{"compound": "indium(III) arsenate (InAsO4)", "space_group": "I41/a", "method": "LDA", "volume [Å³ per atom]": 10.7}
{"compound": "TiNi5", "space_group": "Cmmm", "method": "HISS", "volume [Å³ per atom]": 10.9}
{"compound": "K2PdSe2", "space_group": "Immm", "method": "GGA-PBEsol", "volume [Å³ per atom]": 26.4}
{"compound": "CaF2-type platinum dialuminide", "system": "uniaxial strain ε = +1.2% along [111]", "method": "TPSS", "volume [Å³ per atom]": 17.4, "expt.": "unstrained PtAl2 (Fm-3m): volume = 17.20 Å³/atom (diffraction)"}
{"compound": "Cd2MgZn3Te6", "space_group": "P1", "method": "r²SCAN", "volume [Å³ per atom]": 31.5}
{"compound": "laitakarite (Bi4Se3)", "method": "MACE-MPA-0+D3(BJ) (machine-learned potential)", "volume [Å³ per atom]": 30.1, "expt.": "volume = 30.08 Å³/atom (diffraction)"}
{"compound": "Ba2AuInO4", "space_group": "P4/mmm", "method": "GGA-PBEsol", "volume [Å³ per atom]": 18.2}
{"compound": "Lu2AsBi", "space_group": "R-3m", "system": "+1.2% (0001) biaxial strain", "method": "r²SCAN", "volume [Å³ per atom]": 26.5}
{"compound": "Au2In3Sn", "space_group": "R3m", "method": "r²SCAN", "volume [Å³ per atom]": 24.0}
{"compound": "PbHg7SSe7", "space_group": "P3m1", "method": "GAM", "volume [Å³ per atom]": 33.4}
{"compound": "HgCd3S2Se2", "space_group": "R3m", "method": "r²SCAN", "volume [Å³ per atom]": 27.2}
{"compound": "LaEr2In3", "space_group": "P4/mmm", "method": "PET-OMat-S (machine-learned potential)", "volume [Å³ per atom]": 27.6}